DFT results

LiNbO3-type SnZnO3
functional: PBEsol, for one domain at 0 K
abs(d33): 0.5 pC/N

Ir3Mg (Imm2)
functional: r²SCAN, with independent particles
Im(ñ) of the film at 193 nm: 1.63
real part of the film's complex refractive index at 193 nm: 1.36
film thickness required to reach an optical density of 3 at 193 nm: 67 nm

ThNd3N4 (Cmmm)
functional: r2SCAN
remark: 4f levels left out
computed band-gap energy: 0.00 eV

wolframite-type TaScO4
functional: HSE06
formation energy: -3.34 eV atom⁻¹

BaIr2B2 (I4/mmm)
functional: r2SCAN
bulk modulus: 109 GPa

Ga3Fe5Ge2 (P4/mmm)
functional: r2SCAN
formation energy: 0.08 eV atom⁻¹

Ca3Si2P4 (P2_1/c)
functional: r²SCAN+rVV10
V/N: 21.6 Å^3/atom

Bi2Rb2O5 (P4/mmm)
functional: r²SCAN+rVV10
magnetic moment per atom: 0.00 μB/atom

cristobalite-type BPO4 (I-4)
functional: r²SCAN+rVV10
V/N: 10.2 Å^3/atom
experiment: volume = 10.38 Å³/atom (diffraction)

Hf3SiN (Cmcm)
functional: the bands' velocities (r²SCAN, with PBEsol's spin-orbit correction)
r²SCAN intraband plasma frequency with spin-orbit coupling correction, if any: 3.40 eV

(110) Ag4SiO4 surface (P4_2/n)
functional: PBEsol
specific surface energy: 0.65 J/m²

MoPd8 (I4/mmm)
functional: r2SCAN
mass density: 11.76 g/cm³
ΔE vs. competing phases: -43 meV/atom
atomisation energy per atom: 4.36 eV atom⁻¹
DOS at EF: 0.80 per eV per atom

K2HgGeSe4 (I-42m)
functional: HSEsol
magnetic moment per atom: 0.00 μB/atom

Mg6SiO8 (Fm-3m)
functional: HSE06
computed minimum direct band gap: 6.86 eV

Sn3Se3S (P2_1/m)
functional: r²SCAN+rVV10
formation energy: -0.45 eV atom⁻¹

Cu3VTe4 (P-43m)
functional: AMSET without the carriers' screening of phonons (r²SCAN's bands fitted to HSE06's, with spin-orbit coupling)
hole mobility at 600 K (AMSET): 124 cm² V⁻¹ s⁻¹
maximum p-type power factor at 600 K from AMSET: 36.4 μW/(cm K²)
AMSET-predicted Seebeck coefficient α at nh = 10¹⁹ cm⁻³ and T = 600 K: 381 μV K⁻¹
figure of merit zT at 600 K and optimal hole doping, using an assumed value of κl: 1.19
second-best-axis μp at 600 K computed with AMSET: 124 cm² V⁻¹ s⁻¹
inverse hole lifetime due to polar phonons in the impurity-free crystal at 600 K: 23.5 per ps

AgZn2GaS4 (I-42m)
functional: r2SCAN
mass density: 4.42 g/cm³
ΔE vs. competing phases: 10 meV/atom
atomisation energy per atom: 3.34 eV atom⁻¹

HgCu2SiTe2Se2 (Fmm2), element: Hg
functional: r²SCAN, harmonic
r2SCAN frequency of the lowest optical mode at Γ (negative values denote imaginary frequencies): 23 1/cm
highest zone-centre mode frequency from r²SCAN, neglecting LO–TO splitting: 377 1/cm
r2SCAN frequency of the softest cell-doubling mode (imaginary shown as negative): 19 1/cm
max. imag. phonon freq. (r2SCAN, listed as negative, 0 if none): 0 1/cm
phonon cutoff frequency from r2SCAN: 387 1/cm
r2SCAN phonon frequency averaged over all modes: 143 1/cm

defect chalcopyrite Al2CdSe4
functional: r²SCAN+rVV10
mass density: 4.48 g/cm³
ΔE vs. competing phases: -21 meV/atom
atomisation energy per atom: 3.76 eV atom⁻¹
experiment: density = 4.54 g/cm³ (defect chalcopyrite)

Mn5Sn7 (I4mm), (110) surface
functional: r2SCAN
WF: 4.48 eV

(112) AgPN2 surface (I-42d)
functional: r2SCAN
specific surface energy: 1.66 J/m²

In2AgAsS2 (Cm)
functional: DD-r²SCANH with spin-orbit coupling
computed band-gap energy: 0.98 eV

wittichenite Cu3BiS3
functional: DD-RSH-CAM with spin-orbit coupling
computed excess of the smallest direct bandgap over the fundamental bandgap at the DD-RSH-CAM level: 0.14 eV

(151) Co5Fe surface (Cmmm)
functional: r2SCAN
specific surface energy: 2.67 J/m²

Bi3MgO6 (R-3)
functional: r2SCAN
V/N: 15.2 Å^3/atom

AgSrAs (P6_3/mmc)
functional: r²SCAN with the gap of HSE06, with independent particles
Im(ñ) of the film at 248 nm: 1.93
real part of the film's complex refractive index at 248 nm: 1.92

ScGeTe3 (P2_1/m)
functional: r²SCAN+rVV10
mass density: 5.60 g/cm³
ΔE vs. competing phases: 72 meV/atom
atomisation energy per atom: 3.83 eV atom⁻¹
DOS at EF: 0.37 per eV per atom

GaCd2AgTe4 (I-42m)
functional: HSE06 with spin-orbit coupling where it matters, over all directions
electron effective mass: 0.10 mₑ

PbZr4C3 (R-3m)
functional: the Boltzmann equation for a metal (r²SCAN, scaled by Ziman's formula, with PBEsol's spin-orbit correction)
phonon contribution to the resistivity at 77 K from Ziman's formula with the r2SCAN functional and any spin-orbit coupling (SOC) correction: 3.37 micro-ohm cm

(021) B2F4 surface (P2_1/c)
functional: r²SCAN+rVV10
specific surface energy: 0.15 J/m²

AlY2LiO (P4/mmm)
functional: Boltzmann equation in r²SCAN
remark: without scattering by electrons; metallic, and in good metals electrons carry most of the heat; the lattice part leaves out scattering by electrons, so may be too high
lattice thermal conductivity anisotropy ratio κ_max/κ_min at 300 K (BTE, r2SCAN): 1.35
κ_lat along the lowest-conductivity axis (T = 300 K, BTE, r²SCAN): 8.34 W/m·K
lattice thermal conductivity (κxx + κyy + κzz)/3 at 300 K in r2SCAN: 10.28 W/m·K

ZnNi4Zr (F-43m)
functional: r²SCAN, from the optical spectrum
ħω_p (Drude): 2.98 eV